Simulation summary

Compound; Space group; System; Theory; Result; experiment
orthorhombic Cu2SeSO8; No. 38; -; GGA-PBE; largest atomic spin magnetic moment 0.787 μB; -
Ag2CoFeF7; Ima2; -; PBE+U; largest atomic spin magnetic moment 4.400 μB; -
tetragonal Gd2CuO4; No. 139; -; GGA-PBE; largest atomic spin magnetic moment 6.768 μB; -
beta-Fe2PO5; No. 141; +1% strain applied along the [110] axis; r²SCAN; "largest atomic spin magnetic moment 3.902 μB; elastic strain energy 0.648 meV atom⁻¹; uniaxial stress (tension positive) 1.991 GPa"; unstrained Fe2PO5 (Pnma): ordered moment = 4.22 μB (for Fe, the larger of two iron sites, at 12.1 K)
KCu2CoF7; C2/c; -; PBE+U; largest atomic spin magnetic moment 2.780 μB; -
K2CoO2; P21/c; -; PBE+U; largest atomic spin magnetic moment 2.500 μB; -
CrAlBr6; -; free-standing 2D crystal; GGA-PBEsol; largest atomic spin magnetic moment 2.725 μB; -
orthorhombic Cr4OS3Cl4; No. 25; at the lattice parameters of Cr4OS3Br4; rev-vdW-DF2; largest atomic spin magnetic moment 3.002 μB; -